DFT results

| formula | space group | system | method | remark | highest zone-center phonon frequency [cm⁻¹] | measured |
|---|---|---|---|---|---|---|
| Na2Al2S3Se | C2 | - | MACE-MPA-0+D3(BJ) (machine-learned potential) | without LO-TO splitting | 448 | - |
| SnMgBeSiP4 | I-4, no. 82 | - | r²SCAN | without LO-TO splitting | 510 | - |
| Cd5SSe3Te | R3m, no. 160 | pressure: 2 GPa | GGA-PBEsol | without LO-TO splitting | 286 | - |
| PdAlTe4 | C2/m | -1.6% biaxial strain in the (001) plane | r²SCAN | without LO-TO splitting | 282 | - |
| AlFeLa2O6 | I4/m, no. 87 | (001) in-plane biaxial strain of +3% | HSE | not the ground state; without LO-TO splitting | 740 | - |
| hexagonal germanium(II) selenide | - | - | rVV10 | without LO-TO splitting | 240 | highest zone-centre phonon = 269 cm⁻¹ (gamma, hexagonal layered, Raman spectroscopy) |
| CuKCl2 | I-42d, no. 122 | (001) in-plane biaxial strain of +1.5% | GGA-PBEsol | without LO-TO splitting | 268 | - |
| PbCdCu2S4 | I-42m, no. 121 | constrained to the Cu2CdGeS4 lattice | GGA-PBEsol | without LO-TO splitting | 353 | - |
| AlLa3S | Pm-3m, no. 221 | constrained to the La3ScS lattice | PET-OMat-S (machine-learned potential) | without LO-TO splitting | 333 | - |
| ZrHfS2Te2 | P-3m1, no. 164 | (0001) in-plane biaxial strain of +1.5% | rVV10 | without LO-TO splitting | 283 | - |
| InCu2 | C2/c, no. 15 | (010) in-plane biaxial strain of -1.2% | r²SCAN | without LO-TO splitting | 214 | - |
| ZnPb2HgTe4 | C2/m, no. 12 | constrained to the HgSn2ZnTe4 lattice | GGA-PBEsol | without LO-TO splitting | 133 | - |